DFT results

## CdP₂ in I4₁22, tetragonal
revPBE0 results
computed band gap: 2.0 eV
measured: CdP2 (P43212): band gap 2.06 eV (single crystal, 300 K)

## HfVS₃Se in P3m1, trigonal
PBEsol+DMFT results
computed band gap: 0.0 eV

## NbAlMg₂O₆ in Fm3̄m, cubic
HSE results
computed band gap: 3.2 eV

## Zn₃CaBa₂O₃S₃ in R3, rhombohedral, -1.5% (0001) biaxial strain
HSE results
computed band gap: 3.8 eV

## Be2Si2P3As in C2
HSEsol results
computed band gap: 1.6 eV

## ordered RbKAgAs₀.₅P₀.₅ in Pm, monoclinic
DFT-LDA results
computed band gap: 1.1 eV

## ordered In₀.₄Al₀.₆P₀.₄Sb₀.₆ in R3m, rhombohedral
r²SCAN results
computed band gap: 0.2 eV

## PbHfO3 in R3m, at 10 GPa
HSE results
computed band gap: 4.0 eV
measured: PbHfO3 (perovskite, Pbam) at ambient pressure: band gap 3.4 eV (optical measurement)

## ordered Cs₀.₅K₀.₅MgSb in P4mm, tetragonal
ωB97X results
computed band gap: 5.4 eV

## ordered Sr₂Zn₀.₅Mg₀.₅ in P4/mmm, tetragonal
HSE12s results
computed band gap: 0.0 eV

## GaSF in R3m, at 8 GPa
DD-RSH-CAM results
computed band gap: 6.0 eV

## ScCd3AlO6 in R3m, at 16 GPa
evGW@r2SCAN results
computed band gap: 2.4 eV